Computed values

| compound | space group | case | functional | computed smallest direct gap [eV] | observed |
|---|---|---|---|---|---|
| orthorhombic C₇H₁₃Cl₂N | No. 19 | external pressure of 0.5 GPa | HISS | 7.288 | - |
| rhombohedral GeI₃ | No. 148 | (101̄0) biaxial strain, ε_∥ = +3%, ε_⊥ = 0 | PBEsol+D3 | 1.543 | - |
| ZrSn2S2Se4 | Cm | - | ωB97X | 5.840 | - |
| triclinic C₆H₇FO₃ | No. 1 | external pressure of 4 GPa | DFT (LDA) | 4.801 | - |
| monoclinic Ag₂ZnSiSSe₃ | No. 8 | ε_biax = +2.4% in the (001) plane | GW (G0W0 from r2SCAN) | 1.810 | - |
| Sc3InGa2Al4N10 | C2 | - | DFT-PBEsol | 2.503 | - |
| In2Mg2O5 | P-3m1 | - | r2SCAN+rVV10 | 2.601 | - |
| β-tridymite SiO2 | P63/mmc | +2.25% shear strain between [11-20] and [0001] | PBEsol+D3 | 6.085 | unstrained SiO2 (P42/mnm): optical gap 8.75 eV (single crystal, 290 K, optical absorption threshold) |